First-principles data

compound & space group & theory & remark & average volume per atom [Å³ per atom] & experimental value \\
\hline
KAsSe₂ & Cc & AM05 & - & 33 & KAsSe2 (P1): volume = 30.79 Å³/atom (diffraction) \\
B11 TiAg & - & GGA-PBEsol & - & 17 & TiAg (P4/mmm): volume = 17.17 Å³/atom (diffraction) \\
D024 HfPd₃ & - & MACE-MPA-0 (a learned potential that was trained on PBE), at its own relaxed structure and not DFT's & - & 16 & volume = 15.57 Å³/atom (diffraction) \\
Nb3Se5Cl7 & P21/m & HSE06 & it relaxed far from the starting structure & 31 & volume = 24.81 Å³/atom (diffraction) \\
Heusler Co2TiAl & Fm-3m & B3LYP & - & 13 & - \\
Be₃Al₂Si₆O₁₈ beryl & - & LAK & - & 12 & volume = 11.64 Å³/atom (diffraction) \\
demicheleite-(I) (bismuth sulfoiodide) & Pnma & GGA-PBEsol & - & 30 & volume = 29.62 Å³/atom (diffraction) \\
thulium nickel borocarbide (TmNi₂B₂C) & I4/mmm & BLYP & - & 11 & - \\
PtHg2 & P4/mmm & r²SCAN+D4 & - & 22 & volume = 21.33 Å³/atom (diffraction) \\
rock-salt VN & Fm-3m & revTPSS & - & 9 & volume = 8.77 Å³/atom (diffraction) \\
lanthanum lutetium selenide (La₃LuSe₆) & Pnnm & RPBE & - & 28 & volume = 26.68 Å³/atom (193 K, diffraction) \\
double perovskite barium magnesium tungstate & Fm3̄m & SCAN & - & 13 & volume = 13.35 Å³/atom (diffraction) \\
zinc-blende mercury selenide & - & GGA-PBE & - & 31 & volume = 28.07 Å³/atom (diffraction) \\
La₄InSbS₉ & P4₁2₁2 & r²SCAN+rVV10 & - & 25 & volume = 24.90 Å³/atom (293 K, diffraction) \\
Bi₇O₅F₁₁ & C2 & rVV10 & - & 15 & volume = 14.85 Å³/atom (293 K, diffraction) \\
Heusler Pd₂TiIn & - & SCAN & - & 16 & - \\